Computed values

At the r2SCAN level, SnSi7 (Pmm2) shows a bulk modulus of 87 GPa.

According to PBEsol, CdNbIr2 (P4/mmm) has a bulk modulus of 202 GPa.

At the LDA level, CaCu2Sn2 (C2/m) shows a bulk modulus of 75 GPa.

According to HSE06, AuTiHf (P4/nmm) has a bulk modulus of 143 GPa.

According to PET-MAD-S 1.6 (machine-learned potential), BaNb2O6 (C2/m) has a bulk modulus of 84 GPa.

At the PBEsol level, Tl3MgBa (I-4m2) shows a bulk modulus of 34 GPa.

At the PBEsol level, HfMoGaC (P-3m1) shows a bulk modulus of 177 GPa.

According to PBEsol, SrCa3Hg8 (Cm) has a bulk modulus of 45 GPa.

According to HSE06, MoPdZn2 (P4/mmm) has a bulk modulus of 167 GPa.

According to HSE06, InB3P2Sb2 (P-4m2) has a bulk modulus of 105 GPa.

According to MACE-MPA-0 (machine-learned potential), VTi2WC4 (R3m) has a bulk modulus of 317 GPa.

At the MACE-MPA-0 (machine-learned potential) level, Ni4LiSb (C2/m) shows a bulk modulus of 140 GPa.

At the PBEsol level, Ti7MnGe4 (C2/m) shows a bulk modulus of 148 GPa.

According to PET-OMAD-S (machine-learned potential), ordered Zr2Al0.5Ga0.5 (I422) has a bulk modulus of 92 GPa.

At the MACE-MPA-0 (machine-learned potential) level, Al2Ni3Co (P2/m) shows a bulk modulus of 167 GPa.

According to PBEsol, TiCu3NaS4 (P-43m) has a bulk modulus of 59 GPa.

According to HSE06, SrPd2In (P63/mmc) has a bulk modulus of 50 GPa.

At the PET-OMAD-S (machine-learned potential) level, niobium digermanide (NbGe2) (I4/mmm) shows a bulk modulus of 138 GPa.

According to MACE-MPA-0 (machine-learned potential), Ru2BaKO6 (Pmmm) has a bulk modulus of 158 GPa.

According to PET-MAD-S 1.6 (machine-learned potential), NbTaLa2S8 (C2) has a bulk modulus of 69 GPa.

At the MACE-MPA-0 (machine-learned potential) level, Cd2Zn2SSe3 (R3m) shows a bulk modulus of 48 GPa.

At the rev-vdW-DF2 level, Rb2Cs2TeHI (Imm2) shows a bulk modulus of 12 GPa.

According to PET-MAD-S 1.6 (machine-learned potential), Cs3KGaI5 (P1) has a bulk modulus of 8 GPa.

At the MACE-MPA-0 (machine-learned potential) level, SnInCu2Ni2 (I4mm) shows a bulk modulus of 100 GPa.

According to AFQMC, cubic CaGeO3 perovskite (Pm-3m) has a bulk modulus of 208 GPa. Measurements on CaGeO3 (orthorhombic GdFeO3-type perovskite, Pnma) find a bulk modulus of 198 GPa (ceramic, ultrasonic measurement).

At the PBEsol level, NbCa2O3 (C2/m) shows a bulk modulus of 164 GPa.

According to PBEsol, CoHf2 (I4/mcm) has a bulk modulus of 143 GPa.

According to r2SCAN, Bi2Sn2Mg (Cmc21) (remark: doubtful: it relaxed to a cell whose proportions differ from the given one's by over 8%) has a bulk modulus of 31 GPa.

According to PBEsol, Zr6C2B (P-31m) has a bulk modulus of 112 GPa.

According to r2SCAN, SrGeN2 (I-42d) has a bulk modulus of 121 GPa.

According to PBEsol, Al2CS (I-42d) has a bulk modulus of 117 GPa.

According to LDA, B2NP (P3m1) has a bulk modulus of 229 GPa.